Computed values

[WC] tetragonal SrTiO₃, +1.5% biaxial strain in the (110) plane: mean atomic volume = 12 Å^3/atom; vs experimental value: unstrained SrTiO3 (I4/mcm): volume = 11.84 Å³/atom (diffraction)
[PET-OMat-S (machine-learned potential)] Zn₃Hg₂S₄Se [I4̄m2]: isotropic shear modulus μ (Hill approximation) = 19.86 GPa, VRH Young's modulus = 53.49 GPa, elastic stiffness coefficient c11 = 95.23 GPa, elastic stiffness coefficient c12 = 29.25 GPa, elastic stiffness coefficient c13 = 48.94 GPa, elastic stiffness coefficient c33 = 80.21 GPa
[MACE-MPA-0 (machine-learned potential)] LiGeNO [Pmmn] (remark: without LO-TO splitting): highest phonon wavenumber at q = 0 (without LO–TO splitting) = 602 cm^-1
[DFT-HSE06] Al₃BAs₃Sb [Amm2], -1% uniaxial strain along [001]: mean atomic volume = 22 Å^3/atom
[DFT-r2SCAN] AlGaO₃ [C2/c]: mean atomic volume = 10 Å^3/atom
[PBEsol+DMFT] Mo3Se2S2 [C2/m], on the lattice of Bi3Se2S2: theoretical band gap Eg = 0.0 eV
[TM] MgSb₄O₈ [P1̄] (remark: doubtful: it includes the strain energy of another functional's geometry): ΔEf = -1.5 eV per atom
[DFT-PBEsol] BaLaMn2S5 [P4/mmm], at 4 GPa: unit-cell edge length a = 4.577 angstrom, cell parameter along the c axis = 8.445 angstrom, density ρ = 5.129 g cm⁻³, avg. NN distance rNN = 2.449 angstrom, smallest first-neighbour distance of sulfur = 2.238 angstrom, longest S–neighbour distance in the first coordination sphere = 2.298 angstrom
[DFT-PBEsol] Ni₃Cu₃Ga₂ [Pmmm], +3% biaxial strain in the (010) plane: DOS within ~0.2 eV of EF = 0.314 states/eV per atom, ΔE vs. the undeformed cell = 11.61 meV atom⁻¹, average in-plane stress (σxx + σyy)/2 (tensile > 0) = 5.010 GPa
[vdW-DF-cx] PtN₂O₂ [R3̄m]: softest optical mode frequency at q = 0 (negative if unstable) = 49.28 cm^-1
[vdW-DF-C09] LaCrO3 [Imma]: theoretical lowest direct bandgap = 1.302 eV; vs experimental value: LaCrO3 (Pnma): band gap = 3.21 eV (powder)
[DFT-r2SCAN] Si₅C₃ [P4̄m2]: mean atomic volume = 13 Å^3/atom
[DFT-HSE06] ordered Sn₀.₅Ge₀.₅Pb₂ [Cm], at 4 GPa: theoretical band gap Eg = 0.0 eV
[rVV10] FePb₄ [P4/mcc]: spin polarization near the Fermi level = -22.33 %, maximum site-projected spin moment = 2.300 μ_B
[MS1] Sr2Pt3ZnGe4 [P-4m2]: mean atomic volume = 20 Å^3/atom
[DFT-PBEsol] α-MoB₂, +1.5% biaxial strain in the (11-20) plane: DOS within ~0.2 eV of EF = 0.496 states/eV per atom, average band velocity magnitude at EF = 6.406 10⁵ m/s, ΔE vs. the undeformed cell = 7.619 meV atom⁻¹, average in-plane stress (σxx + σyy)/2 (tensile > 0) = 9.211 GPa
[DFT-HSE06] Sr₂MnNbO₆ [I4/m]: magnetic moment per atom = 0.4 Bohr magnetons per atom
[SevenNet-l3i5 (machine-learned potential)] Pb₂SnHg₂Te₅ [R3m]: mean atomic volume = 32 Å^3/atom
[MACE-MPA-0 (machine-learned potential)] Mg₂CuScS₄ [I4̄2m]: elastic stiffness coefficient c44 = 24.43 GPa, Hill-averaged Poisson ratio = 0.371, longitudinal wave velocity of the polycrystalline aggregate = 5.532 km/s, polycrystalline transverse sound velocity = 2.502 km/s, Debye temperature derived from elastic moduli = 298.2 K
[PET-OMAD-S (machine-learned potential)] Cu3Se2 [R32], +3.6% biaxial strain in the (0001) plane: mean atomic volume = 17 Å^3/atom; vs experimental value: unstrained Cu3Se2 (P-421m): volume = 17.56 Å³/atom (diffraction)
[DFT-PBEsol] TiMnFePt [Pmmm]: mean atomic volume = 13 Å^3/atom
[DFT-HSE06] Mn₂Au₄Cu₃ [C2/m]: ΔEf = -0.2 eV per atom
[r2SCAN+D3(BJ)] 1T-TiSe₂, +0.75% uniaxial strain along [11-20]: average transverse strain = -0.181 %
[BLYP] Mn5Pt4Au [P4/mmm], no spin (remark: doubtful: it includes the strain energy of another functional's geometry): total energy relative to the ferromagnetically initialized calculation = 970.3 meV per Mn atom
[rev-vdW-DF2] CrSBr [Pmmn], on the lattice of CrSCl: avg. NN distance rNN = 2.389 angstrom, average Br-site bond length (2 nearest neighbors) = 2.466 angstrom
[DFT-r2SCAN] LaY₂ScP₄ [Imma], -0.75% biaxial strain in the (001) plane: unit-cell edge length a = 8.019 angstrom, b = 11.33 angstrom, cell parameter along the c axis = 8.119 angstrom, density ρ = 4.373 g cm⁻³, avg. NN distance rNN = 2.811 angstrom, smallest first-neighbour distance of scandium = 2.833 angstrom
[DFT-HSE06] La₂CdO₄ [Cmce]: theoretical band gap Eg = 3.3 eV
[rMGGAC] 1T-PtS₂ [P3̄m1], +3.38% shear strain between [1-100] and [0001]: theoretical lowest direct bandgap = 1.327 eV
[HSEsol] C₈H₉NSe [P1̄]: theoretical band gap Eg = 2.8 eV
[AM05] Mo2Cr3C2 [C2/m], -1.2% uniaxial strain along [100] (remark: doubtful: the average over energy may be far from the value at the Fermi level itself, and can even change the other way): DOS within ~0.2 eV of EF = 0.721 states/eV per atom
[DFT-PBEsol] Mg₂Cd₂ZnS₅ [Imm2]: incompressibility = 63 GPa
[PET-OMAD-S (machine-learned potential)] NaZnSeH [R3̄m]: softest optical mode frequency at q = 0 (negative if unstable) = 45.92 cm^-1